Simulation summary

When a two-dimensional crystal of PtS2 (under +2% of biaxial strain in its plane) is calculated with r2SCAN meta-GGA, the theoretical largest spacing between adjacent energy levels near the Fermi level is 1.900 eV and the theoretical energy of the lowest unoccupied state relative to the highest occupied state is 1.900 eV.

When W2MoSi6 in C222 is calculated with HSE06 hybrid DFT, the theoretical largest spacing between adjacent energy levels near the Fermi level is 0.374 eV and the theoretical energy of the lowest unoccupied state relative to the highest occupied state is 0.374 eV.

When β-InSe is calculated with r2SCAN+D4, the theoretical largest spacing between adjacent energy levels near the Fermi level is 0.836 eV and the theoretical energy of the lowest unoccupied state relative to the highest occupied state is 0.836 eV. As measured, it has a band gap of 1.28 eV.

When the F_O defect in tetragonal ScSbO4 in I-4, tetragonal (6.25% F) is calculated with PBE0 (remark: doubtful), the theoretical largest spacing between adjacent energy levels near the Fermi level is 2.801 eV.

When trigonal Mo2SSe2Te in P3m1, trigonal is calculated with HSE03, the theoretical largest spacing between adjacent energy levels near the Fermi level is 0.517 eV and the theoretical energy of the lowest unoccupied state relative to the highest occupied state is 0.517 eV.

When As substituting for Ge in GeSi2 in P-3m1 (1 in 8) is calculated with r2SCAN meta-GGA, the theoretical largest spacing between adjacent energy levels near the Fermi level is 0.628 eV and the theoretical energy of the lowest unoccupied state relative to the highest occupied state is 0.000 eV.

When a neutral Mg-on-Si antisite in chalcopyrite MgSiN2 in I-42d (32-atom cell) is calculated with DFT (PBEsol), the theoretical largest spacing between adjacent energy levels near the Fermi level is 3.252 eV and the theoretical energy of the lowest unoccupied state relative to the highest occupied state is 0.000 eV. As measured, undoped MgSiN2 (wurtzite-type superstructure, orthorhombic, Pna21) has a band gap of 5.6 eV (powder, X-ray absorption and emission spectroscopy).

We ran DFT (PBE) on C substituting for N (site 1 of 3) in Ga5AlN6 in P31m (16.7% C) and found that its theoretical largest spacing between adjacent energy levels near the Fermi level is 2.009 eV and its theoretical energy of the lowest unoccupied state relative to the highest occupied state is 0.000 eV.

When rhombohedral In2GaAlS6 in R3, rhombohedral is calculated with PBE0@PBE (remark: doubtful), the theoretical largest spacing between adjacent energy levels near the Fermi level is 2.797 eV and the theoretical energy of the lowest unoccupied state relative to the highest occupied state is 2.797 eV.

When the v_Cr⁰ defect in rhombohedral CrBr3 in R-3, rhombohedral (32-atom cell) is calculated with HSE06 hybrid DFT, the theoretical largest spacing between adjacent energy levels near the Fermi level is 2.130 eV, the theoretical energy of the lowest unoccupied state relative to the highest occupied state is 0.598 eV, the cell spin magnetic moment is 18 μB and the maximum local spin moment is 3.072 μB. Experimentally, undoped CrBr3 (R-3) has an optical gap of 1.48 eV (1.6 K, photoluminescence).

When orthorhombic WMoTe4 in Pmma, orthorhombic is calculated with mBJ, the theoretical largest spacing between adjacent energy levels near the Fermi level is 0.829 eV and the theoretical energy of the lowest unoccupied state relative to the highest occupied state is 0.829 eV.

When the C_N defect (site 1 of 2) in beta-Si3N4 in P63/m, hexagonal (1 in 16) is calculated with HSE06@PBE, the theoretical largest spacing between adjacent energy levels near the Fermi level is 3.142 eV, the theoretical energy of the lowest unoccupied state relative to the highest occupied state is 1.913 eV, the cell spin magnetic moment is 1 μB and the maximum local spin moment is 0.226 μB. As measured, undoped Si3N4 (amorphous) has a band gap of 5.0 eV (approximate value).

When the Rb_Cs defect in beta-CsCl (1 in 16) is calculated with HSE06@PBE, the theoretical largest spacing between adjacent energy levels near the Fermi level is 6.154 eV and the theoretical energy of the lowest unoccupied state relative to the highest occupied state is 6.154 eV. In the lab, undoped CsCl (Pm-3m) shows a band gap of 8.2 eV.

We ran GLLB-SC on Hf3GeO8 in P-43m and found that its theoretical largest spacing between adjacent energy levels near the Fermi level is 7.389 eV and its theoretical energy of the lowest unoccupied state relative to the highest occupied state is 7.389 eV.

When rhombohedral Si in R-3m, rhombohedral (under -2% of biaxial strain in the (111) plane) is calculated with PW91, the theoretical largest spacing between adjacent energy levels near the Fermi level is 0.414 eV and the theoretical energy of the lowest unoccupied state relative to the highest occupied state is 0.414 eV. Measurements on unstrained Si (cubic, Fd-3m) find a band gap of 1.12 eV (298 K).

We ran PBEsol+U on Cr substituting for Mn in H4MnO2Cl2 in C2/m (1 in 4) (remark: not the ground state) and found that its theoretical largest spacing between adjacent energy levels near the Fermi level is 2.716 eV and its theoretical energy of the lowest unoccupied state relative to the highest occupied state is 2.716 eV.

We ran PBE0@PBE on cubic Ge3N4 in I-43d, cubic and found that its theoretical largest spacing between adjacent energy levels near the Fermi level is 3.911 eV and its theoretical energy of the lowest unoccupied state relative to the highest occupied state is 3.911 eV.

When the Si_Sb defect in monoclinic Al3As2Sb in Cm, monoclinic (1 in 5) is calculated with DFT (PBEsol), the theoretical largest spacing between adjacent energy levels near the Fermi level is 0.712 eV and the theoretical energy of the lowest unoccupied state relative to the highest occupied state is 0.000 eV.

We ran HSE06+D3(BJ) on the Se_Br defect in CdI2-type MgBr2 (under -0.5% of biaxial strain in the (0001) plane, 1 in 18) and found that its theoretical largest spacing between adjacent energy levels near the Fermi level is 3.434 eV, its theoretical energy of the lowest unoccupied state relative to the highest occupied state is 1.698 eV, its cell spin magnetic moment is 1 μB and its maximum local spin moment is 0.495 μB. When undoped MgBr2 (P-3m1) is measured, the band gap is 8.2 eV.

We ran MS2 on the S_I defect (4-fold site) in tetragonal CsPbI3 in I4/mcm, tetragonal (16.7% S) and found that its theoretical largest spacing between adjacent energy levels near the Fermi level is 1.061 eV and its theoretical energy of the lowest unoccupied state relative to the highest occupied state is 0.000 eV.

When the W_i⁰ defect in hexagonal WSe2 in P63/mmc, hexagonal (under -3% of biaxial strain in the (0001) plane, 24-atom cell) is calculated with DFT (PBE), the theoretical largest spacing between adjacent energy levels near the Fermi level is 0.292 eV and the theoretical energy of the lowest unoccupied state relative to the highest occupied state is 0.000 eV. When undoped WSe2 (layer-type, P63/mmc) is measured, the band gap is 1.2 eV.

When a sheet of BiSbSe3 is calculated with HSEsol, the theoretical largest spacing between adjacent energy levels near the Fermi level is 1.153 eV and the theoretical energy of the lowest unoccupied state relative to the highest occupied state is 1.153 eV.

We ran HSE06@PBE on the v_O⁰ defect (site 1 of 3) in orthorhombic Sn3GeO8 in Cmmm, orthorhombic (24-atom cell) and found that its theoretical largest spacing between adjacent energy levels near the Fermi level is 1.752 eV and its theoretical energy of the lowest unoccupied state relative to the highest occupied state is 1.752 eV.

When the Zr_Sc defect (site 2 of 2) in tetragonal Sc3InN4 in I4/mmm, tetragonal (1 in 12) is calculated with DFT (PBEsol), the theoretical largest spacing between adjacent energy levels near the Fermi level is 0.570 eV and the theoretical energy of the lowest unoccupied state relative to the highest occupied state is 0.000 eV.